We ran TPSS on chalcopyrite BeSiN2 in No. 122 and found that its volume is 8.4 Å³/atom. Measurements on BeSiN2 (Pna21) find a volume of 8.36 Å³/atom (diffraction). When SrHfO3 in No. 12 is calculated with DFT-PBEsol (remark: doubtful: two programs disagree under PBEsol), the formation energy is -3.31 eV/atom. As measured, SrHfO3 (Pnma) has a formation enthalpy of -1784 kJ/mol, or -3.697 eV/atom (298 K, Kubaschewski's thermochemical tables). We ran r²SCAN+SOC on LuPd2Au in No. 12 and found that its density of states within about 0.4 eV of the Fermi level is 0.199 states/eV per atom. When B3N2P in I-4m2 is calculated with PET-MAD-S 1.6 (machine-learned potential), the lowest optical phonon at the zone centre (negative if imaginary) is 376.0 cm⁻¹. When MgTeO4 in I-4 is calculated with DFT-PBEsol, the static dielectric constant is 3.9. We ran PBEsol on HSE06 bands+SOC on wurtzite InN in P63mc (+3% shear strain between [1-100] and [0001]) and found that its hole mobility at 300 K (mean over directions) is 86.31 cm²/(V s). In the lab, unstrained InN (wurtzite, P63mc) shows a hole mobility of 30 cm²/(V s) (300 K). We ran PET-OMat-S (machine-learned potential) on Fe2CoGe in No. 123 (+0.5% isotropic strain within the (100) plane) and found that its volume is 11.9 Å³/atom. When ordered GaTe0.5Se0.5 in No. 166 (+3% shear deformation between [11-20] and [1-100]) is calculated with hybrid DFT (HSE06), the theoretical band gap is 0.00 eV. In experiments on GaTe0.5Se0.5 (alloy, monoclinic, C2/m), the band gap is 1.8 eV (nanostructure, photoluminescence). We ran DFT (r2SCAN) on Zr3IrRhNiAl3 in No. 174 and found that its volume is 16.8 Å³/atom. We ran DFT (r2SCAN) on wurtzite BP in No. 186 (ε_[0001] = -0.8%, uniaxial) and found that its lattice constant a is 3.189 Å, its lattice constant c is 5.248 Å, its density is 3.003 g/cm³, its mean distance to the nearest neighbour is 1.955 Å, its shortest distance from B to its first shell of neighbours is 1.955 Å and its longest distance from B to its first shell of neighbours is 1.966 Å. When unstrained BP (sphalerite, F-43m) is measured, the density is 2.97 g/cm³ (theoretical (X-ray) density). When MnNb2O6 in No. 12 is calculated with DFT (r2SCAN), the hole mass (harmonic mean over directions) is 1.233 m_e and the largest spin moment on one atom is 4.312 μB. When CaNiLiGa in R3m is calculated with rSCAN (remark: doubtful), the mean Fermi velocity is 4.701 10⁵ m/s.